First-principles data

## Ni3P in I-4
r²SCAN results
volume: 11 Å³ per atom
observed: volume = 10.98 Å³/atom (diffraction)

## AlGaPSb in Pmm2, No. 25
r²SCAN results
remark: without LO-TO splitting
top optical phonon: 397 cm⁻¹

## Ba2CrMnO6 in P-3m1, No. 164
PET-OMat-S (machine-learned potential) results
elastic constant C11: 114.2 GPa
elastic constant C12: 82.98 GPa
elastic constant C13: 20.01 GPa
elastic constant C33: 235.6 GPa
elastic constant C44: -29.35 GPa

## Cl2Cu, atomically thin sheet, uniaxial strain of -3% in the sheet plane, transverse to the shortest primitive vector
GGA-PBE results
remark: doubtful
ionization potential: 6.6 eV

## AlInPSb in Pmm2, No. 25
GGA-PBE results
shear modulus (Hill average): 28.97 GPa
Young's modulus (Hill average): 73.68 GPa
Poisson's ratio (Hill average): 0.272
Vickers hardness (empirical estimate): 4.375 GPa
longitudinal speed of sound in a polycrystal: 4.596 km/s

## BaCuHfO4 in I4mm, No. 107
GGA-PBEsol results
remark: doubtful
density of states within about 0.2 eV of the Fermi level: 0.102 states/eV per atom

## CSSiSn, atomically thin sheet
HSE results
remark: doubtful
ionization potential: 4.4 eV

## monoclinic Y2O3 in C2/m
GGA-PBEsol results
volume: 13 Å³ per atom
observed: Y2O3 (Ia-3): volume = 14.89 Å³/atom (diffraction)

## Sb4OSe4Te in Cm, -1% biaxial strain in the (100) plane
SevenNet-0+D3(BJ) (machine-learned potential) results
volume: 27 Å³ per atom

## ClCs2F in R-3m, No. 166, +2.4% isotropic strain within the (0001) plane
PBE+D3 results
calculated band gap: 4.8 eV

## MoW in R-3m, No. 166, P = 3 GPa
GGA-PBE results
volume: 16 Å³ per atom

## HfN2W in P-6m2, No. 187
r²SCAN results
volume: 11 Å³ per atom

## Ge2NiPt in Pmn21, No. 31, -3% [010] uniaxial strain
GGA-PBEsol results
density of states within about 0.2 eV of the Fermi level: 0.362 states/eV per atom
energy relative to the unstrained cell: 5.505 meV/atom
uniaxial stress, positive in tension: -3.804 GPa

## NV in Fm-3m, No. 225, at the lattice parameters of NbN
GGA-PBE results
remark: doubtful
spin polarisation near the Fermi level: 57.60 %

## Fe3Mn3Pd in R3, No. 146
PET-OMat-S (machine-learned potential) results
volume: 12 Å³ per atom

## TiTaNbRu3 in Amm2, -3.6% biaxial strain in the (010) plane
GGA-PBEsol results
volume: 15 Å³ per atom

## GeRu4Si3 in R3, No. 146
revTPSS results
calculated band gap: 0.2 eV

## cubic O2Zr
r²SCAN+SOC results
mean electron mass: 0.85 electron masses

## 4H-BaRuO3 in P63/mmc
r²SCAN results
remark: doubtful
density of states within about 0.4 eV of the Fermi level: 0.579 states/eV per atom

## Hf2O6SnSr in Pmm2, No. 25
GGA-PBE results
energy of formation: -2.9 eV per atom

## MoS2Te2W in P-6m2, No. 187
rVV10 results
remark: doubtful
elastic constant C44: 16.18 GPa
Poisson's ratio (Hill average): 0.310

## mawbyite (As2Fe2H2O10Pb), spin-restricted
DFT-LDA results
remark: doubtful: it includes the strain energy of another functional's geometry
energy relative to the ferromagnetic start: 258.5 meV per Fe atom

## CrMo2N4W in P3m1, No. 156, -1.5% [0001] uniaxial strain
GGA-PBEsol results
mean transverse strain: 0.394 %

## Ag3Ni3Sn2 in Pmm2, No. 25, -0.5% isotropic strain within the (010) plane
GGA-PBE results
density of states within about 0.2 eV of the Fermi level: 0.613 states/eV per atom

## W6C5 in C2/m, +1% uniaxial strain along [100]
GGA-PBE results
volume: 11 Å³ per atom

## Ga3O6Y in R3, No. 146
r²SCAN+D3(BJ) results
energy of formation: -2.5 eV per atom

## CNTi2 in C2/m, No. 12, chemically ordered, C2/m
PET-OMat-S (machine-learned potential) results
energy of formation: -1.4 eV per atom

## Ni2PtSi8Ti in Cmmm, No. 65
GGA-PBE results
remark: doubtful: it includes the strain energy of another functional's geometry
energy of formation: -0.3 eV per atom

## Bi3GaIn2 in C222, No. 21
GGA-PBEsol results
lattice constant a: 6.846 Å
lattice constant b: 20.58 Å
lattice constant c: 4.771 Å
density: 9.154 g/cm³
mean distance to the nearest neighbour: 3.048 Å
shortest distance from In to its first shell of neighbours: 3.054 Å

## As2In3P in Pmm2, No. 25, +2% biaxial strain parallel to (001), zero out-of-plane strain
GGA-PBEsol results
remark: without LO-TO splitting
top optical phonon: 298 cm⁻¹

## Cu2HgSiTe4 in Ama2, No. 40
PBE0 results
remark: doubtful: it includes the strain energy of another functional's geometry
energy relative to the I-42m order: 25.89 meV/atom

## C2NbTa in P4/mmm, No. 123
DFT-LDA results
elastic constant C13: 110.1 GPa
elastic constant C33: 849.8 GPa
elastic constant C44: 200.3 GPa
Poisson's ratio (Hill average): 0.208
longitudinal speed of sound in a polycrystal: 7.768 km/s
transverse speed of sound in a polycrystal: 4.716 km/s